Computed values

Zr3Se2S4 [P-1, no. 2], 2D form, 1-layer slab | r2SCAN+D3(BJ) | EA: 5.21 eV
Ag3Au3In2 [Pmm2, no. 25] | GGA-PBEsol (remark: doubtful) | b-axis length: 9.251 Å | c: 5.188 Å
cubic Li2S, (110) face, t_film = 6.1 Å | WC | VBM depth below vacuum: 5.36 eV
α-GeSe [Pnma, no. 62], 2D form, 3 layers thick | rev-vdW-DF2 | mean nearest-neighbour distance: 2.565 Å | vertical height h between the lowest and highest atoms: 13.69 Å | average interlayer distance d: 5.548 Å
Te5Se [C2, no. 5] | mBJ | calculated largest energy gap near the Fermi level: 0.715 eV | calculated ε(lowest unoccupied) − ε(highest occupied): 0.715 eV
3C-GaP | PBEsol+D3 | Voigt–Reuss–Hill shear modulus: 50.14 GPa | E_VRH: 126.9 GPa | C11: 135.8 GPa | C12: 67.32 GPa | C44: 64.75 GPa | polycrystalline Poisson's ratio ν (Hill average): 0.265; vs experimental value: shear modulus = 58 GPa (zincblende, isotropic polycrystal average), Young's modulus = 140 GPa, C11 = 140.5 GPa (cubic), C12 = 62 GPa (cubic), C44 = 70 GPa, Poisson's ratio = 0.31 (single crystal)
ordered In0.5Ga0.5N [R-3m, no. 166], (010) face, t_film = 4.8 Å | GGA-PBEsol | work function Φ: 4.63 eV
Tl2WCl6 [Fm-3m], (110) surface, 10.7 Å film | GGA-PBE | work function Φ: 4.64 eV
Sc3CuS3TeSe [P-6, no. 174] | GGA-PBE | mass density: 2.946 g cm⁻³ | mean nearest-neighbour distance: 2.397 Å | unit-cell edge length a: 8.874 Å | c: 4.142 Å | average distance from Se to its 3 nearest neighbors: 2.624 Å | average distance from Te to its 3 nearest neighbors: 2.870 Å
YB6 [Pm-3m, no. 221] | DFT-LDA | unit-cell edge length a: 4.041 Å; vs experimental value: a = 4.08 Å (CaB6 type)
BiSbTe3 [P21/m, no. 11] | PBE+D3(BJ) (remark: doubtful: the gap is so narrow that the bands may be crossed or inverted) | calculated bandgap energy: 0.08 eV
Fe3Ni2 [C2/m], (001) surface, 16.5 Å film | r2SCAN+rVV10 | calculated bandgap energy: 0.00 eV